{"formula": "Ir3La2NiP4", "sg": "P-4m2", "xc": "DFT-r2SCAN", "volume [Å³ per atom]": 17}
{"formula": "Co2Ni6Pd", "sg": "C2/m", "xc": "MACE-MPA-0 (machine-learned potential)", "volume [Å³ per atom]": 12}
{"formula": "Al2CuNi5", "sg": "I4/mmm", "xc": "PET-OMat-S (machine-learned potential)", "volume [Å³ per atom]": 11}
{"formula": "Au4S6SeTe", "sg": "P1", "xc": "PET-OMat-S (machine-learned potential)", "remark": "doubtful: it relaxed to a cell whose proportions differ from the given one's by over 8%", "volume [Å³ per atom]": 27}
{"formula": "PdAs2O6", "sg": "P-31m", "case": "+1% biaxial strain in the (10-10) plane", "xc": "DFT-r2SCAN", "volume [Å³ per atom]": 11}
{"formula": "CoNiP", "sg": "P4/nmm", "case": "-1.5% biaxial strain in the (100) plane", "xc": "MACE-MPA-0 (machine-learned potential)", "volume [Å³ per atom]": 11}
{"formula": "ReRuFeAl", "sg": "F-43m", "xc": "MACE-MPA-0 (machine-learned potential)", "volume [Å³ per atom]": 14}
{"formula": "Ga2Li2MgSr", "sg": "P-3m1", "xc": "DFT-PBEsol", "volume [Å³ per atom]": 22}
{"formula": "chalcopyrite AgAlSe2", "sg": "I-42d", "case": "-0.5% biaxial strain in the (001) plane", "experiment": "unstrained AgAlSe2 (I-42d): volume 23.83 Å³/atom (diffraction)", "xc": "DFT-r2SCAN", "volume [Å³ per atom]": 24}
{"formula": "PbPu3", "sg": "P4mm", "experiment": "PbPu3 (Pm-3m): volume 26.57 Å³/atom (diffraction)", "xc": "PET-OMat-S (machine-learned potential)", "volume [Å³ per atom]": 26}
{"formula": "CH4N2Se", "sg": "P2_1/c", "xc": "HSE06+D3", "volume [Å³ per atom]": 13}
{"formula": "RuAu2O2F4", "sg": "C2/m", "xc": "LDA+U", "volume [Å³ per atom]": 15}
{"formula": "MoPtRh2", "sg": "Pmm2", "case": "+1.5% uniaxial strain along [010]", "xc": "DFT-r2SCAN", "volume [Å³ per atom]": 15}
{"formula": "CuSiP2", "sg": "I-42d", "case": "-2.4% uniaxial strain along [100]", "xc": "DFT-r2SCAN", "volume [Å³ per atom]": 18}
{"formula": "NiO", "sg": "Fm-3m", "case": "+1.6% biaxial strain in the (001) plane", "experiment": "unstrained NiO (Fm-3m): volume 9.11 Å³/atom (diffraction)", "xc": "DFT-r2SCAN", "remark": "not the ground state", "volume [Å³ per atom]": 9}
{"formula": "A15 GeNb3", "case": "-1% biaxial strain in the (111) plane", "experiment": "unstrained GeNb3 (Pm-3n): volume 17.25 Å³/atom (diffraction)", "xc": "DFT-r2SCAN", "volume [Å³ per atom]": 17}